SnSi3C4 (space group Amm2), [100] axis strained uniaxially by -1.6% / SevenNet-l3i5 (machine-learned potential) / volume: 11.7 Å³ per atom
Ag2Se (space group I4/mmm) / GGA-PBEsol / calculated band gap: 0.00 eV; vs experimental value: Ag2Se (β): band gap = 0.07 eV
W2Mo2SeTe7 (space group Pm) / DFT-LDA / calculated band gap: 0.69 eV
GaAlBAs3 (space group P3m1), (0001)-plane biaxial strain: +1.6% / r²SCAN / energy relative to the unstrained cell: 5.640 meV/atom / mean in-plane stress, positive in tension: 2.765 GPa
Sr2SnNbO6 (space group P4/mmm) / GGA-PBEsol / density of states within about 0.2 eV of the Fermi level: 0.313 states/eV per atom
GeSiCSn (space group Cm) / GGA-PBEsol / density of states within about 0.2 eV of the Fermi level: 0.310 states/eV per atom
HfZr2GeO8 (space group Pmm2) / HSEsol / calculated smallest direct gap: 2.203 eV
Cr4AlSnC2 (space group P-6m2), +2.4% biaxial strain in the (0001) plane, other dimensions held / GGA-PBEsol / magnetic moment: 0.33 μB per atom
Mn5C2 (space group C2/c), (001)-plane biaxial strain: +3% / r²SCAN / density of states within about 0.4 eV of the Fermi level: 1.103 states/eV per atom
4H-SiC (space group P63mc), +1% biaxial strain in the (0001) plane / GGA-PBE / lattice constant a: 3.125 Å / lattice constant c: 10.11 Å / density: 3.115 g/cm³ / mean distance to the nearest neighbour: 1.904 Å / shortest distance from Si to its first shell of neighbours: 1.901 Å / longest distance from Si to its first shell of neighbours: 1.910 Å; vs experimental value: unstrained SiC (4H, P63mc): a = 3.081, c = 10.085 Å, density = 3.2 g/cm³
LiBiPb2O6 (space group R3), (0001)-plane biaxial strain: -0.5% / HSE06@PBE / calculated smallest direct gap: 2.128 eV
Fe9NiPd2 (space group P4/mmm) / MACE-MPA-0 (machine-learned potential) (remark: without LO-TO splitting) / highest zone-center phonon: 252 cm⁻¹
Cu6SbAsS8 (space group Pm), (100) in-plane biaxial strain of +2.4%, no out-of-plane cell relaxation / DFT-LDA / density of states within about 0.4 eV of the Fermi level: 0.413 states/eV per atom
C2SiN4 (space group Pm) / DFT-LDA / density: 3.501 g/cm³ / mean distance to the nearest neighbour: 1.493 Å / lattice constant a: 6.638 Å / lattice constant b: 2.576 Å / lattice constant c: 6.716 Å / β of the conventional cell: 116.7 °
In (space group Im-3m) / GGA-PBEsol / volume: 25.8 Å³ per atom; vs experimental value: In (I4/mmm): volume = 25.49 Å³/atom (diffraction)
BN (space group Fmm2), [001] axis strained uniaxially by -2% / GW (G₀W₀@PBEsol) / calculated smallest direct gap: 6.299 eV; vs experimental value: BN (hexagonal (h-BN), P63/mmc): smallest direct gap = 6.45 eV (film, doped, 300 K, photocurrent excitation spectroscopy)
In2GeSiO7 (space group Cm) / GGA-PBE / electron effective mass: 0.29 electron masses
TaCuAl (space group Cmmm) / r²SCAN / density of states within about 0.2 eV of the Fermi level: 0.368 states/eV per atom
GeSiC2 (space group P-6m2), (0001)-plane biaxial strain: +0.75% / MACE-MPA-0+D3(BJ) (machine-learned potential) / energy relative to the unstrained cell: 2.670 meV/atom / mean in-plane stress, positive in tension: 3.621 GPa
MgCdZnO3 (space group P3m1) / MACE-MPA-0 (machine-learned potential) / bulk modulus: 146 GPa
In4SbAs3 (space group P-43m) / PET-OMAD-S (machine-learned potential) (remark: without LO-TO splitting) / highest zone-center phonon: 204 cm⁻¹
B1 LiCl, at 6 GPa / PBE0 / calculated band gap: 9.41 eV; vs experimental value: LiCl (Fm-3m) at ambient pressure: band gap = 9.4 eV
TiCo (space group Pm-3m), at 8 GPa / r²SCAN / mean Fermi velocity: 4.210 10⁵ m/s
Ba4HfSnTi2O12 (space group Amm2) / DFT-LDA (remark: doubtful: it includes the strain energy of another functional's geometry) / formation energy: -3.47 eV per atom